Simulation summary

| Crystal | Space group | lab value | Functional | Remark | Result |
|---|---|---|---|---|---|
| YLiS$_2$ | R$\bar{3}$m, #166 | - | r2SCANh | - | computed minimum direct band gap 4.04 eV; D$_{calc}$ 3.26 g cm⁻³; formation energy ΔE$_{cp}$ relative to the most competing phases -50 meV per atom |
| Hg$_3$TlO$_2$F$_3$ | Cm, #8 | - | r2SCAN+rVV10 | - | computed minimum direct band gap 2.36 eV |
| monoclinic NaSbS2 | C2/c | NaSbS2 (alloy, Fm-3m): smallest direct gap = 2.0 eV (film, optical absorption) | HSE | - | computed minimum direct band gap 1.59 eV |
| Mg$_3$CaTe$_4$ | Pmn2$_1$, #31 | - | HSEsol | - | computed minimum direct band gap 3.19 eV; computed band gap including spin-orbit coupling 2.97 eV; D$_{calc}$ 3.66 g cm⁻³; formation energy ΔE$_{cp}$ relative to the most competing phases 83 meV per atom |
| DyCsS$_2$ | P6$_3$/mmc, #194 | - | HSE | 4f levels left out | computed minimum direct band gap 3.64 eV |
| PtCeBa$_2$O$_6$ | Fm$\bar{3}$m, #225 | - | HSE | - | computed minimum direct band gap 3.23 eV |
| Cu$_4$Y$_4$K$_2$Se$_9$ | C2/m, #12 | - | HSE | - | computed minimum direct band gap 1.80 eV |
| ZnSrSiO$_4$ | Cc, #9 | - | GGA-PBE | - | computed minimum direct band gap 3.58 eV |
| KOH | R3m, #160 | - | r2SCAN+rVV10 | - | computed minimum direct band gap 4.22 eV |
| InTlRb$_2$Te$_4$ | I$\bar{4}$2m, #121 | - | HSE | - | computed minimum direct band gap 1.56 eV |
| NiVCl₆ | R3, rhombohedral | - | r2SCAN+U | - | computed minimum direct band gap 1.11 eV |
| V$_2$OSe$_2$ | I4/mmm, #139 | - | HSE | - | computed minimum direct band gap 0.79 eV |
| hexagonal Ge2Sb2Te5 | P-3m1 | optical gap = 0.5 eV (hexagonal) | HSE | - | computed minimum direct band gap 0.60 eV |
| LaBa$_2$I$_7$ | R$\bar{3}$m, #166 | - | HSE | - | computed minimum direct band gap 3.93 eV |
| KNbCl6 | P-6c2 | - | HSE | - | computed minimum direct band gap 3.43 eV |
| Ag2TiSe3 | Fmm2 | - | HSE06+D3 | - | computed minimum direct band gap 0.51 eV; D$_{calc}$ 5.26 g cm⁻³ |
| Al$_3$Be$_4$LiN$_6$ | P$\bar{3}$m1, #164 | - | HSE | - | computed minimum direct band gap 5.54 eV |
| SnCsI$_3$ | Pnma, #62 | - | HSE | - | computed minimum direct band gap 1.13 eV |
| calcite CaCO3 | R-3c | - | HSE | - | computed minimum direct band gap 7.31 eV |
| RbAu2As | I41/amd | - | HSE | - | computed minimum direct band gap 1.10 eV |
| CuBiS$_2$ | Cmc2$_1$, #36 | CuBiS2 (Pnma): band gap = 1.65 eV (approximate value) | HSE | - | computed minimum direct band gap 1.67 eV |
| Sn$_2$Fr$_4$S$_5$ | Cm, #8 | - | HSE | - | computed minimum direct band gap 3.11 eV |
| AlCrVTi | F$\bar{4}$3m, #216 | - | r2SCAN+rVV10 | - | computed minimum direct band gap 0.86 eV |
| VMnCs$_2$Cl$_6$ | Fm$\bar{3}$m, #225 | - | GGA-PBE | - | computed minimum direct band gap 0.88 eV |